* rhombohedral Fe4Be21B3 in R-3m: DFT-r2SCAN (remark: the magnetic order is undecided) net moment 0.12 μB/atom
* orthorhombic La2TiO5: r²SCAN+U density 5.43 g/cm³; vs lab value: density = 5500 kg/m³
* orthorhombic zirconium digermanide (ZrGe2) in Cmcm: DFT-r2SCAN volume 18.2 Å³/atom; vs lab value: volume = 17.78 Å³/atom (diffraction)
* TiNb3Be2B6 in P6/mmm: DFT-r2SCAN energy of formation -0.84 eV/atom
* rhombohedral MgAl2GeO6 in R-3: DFT-r2SCAN volume 9.0 Å³/atom
* Tl4In2Se5 in P21/c: HSE06+D3 calculated least direct gap 0.86 eV, calculated band gap with spin-orbit coupling 0.61 eV, density 7.87 g/cm³, energy above competing phases 28 meV/atom
* triclinic LiMg8Mn2ScV3O15 in P1: r²SCAN+U (remark: the magnetic order is undecided) net moment 0.10 μB/atom
* tetragonal Hf3GeO8 in I-42m: DFT-r2SCAN volume 10.8 Å³/atom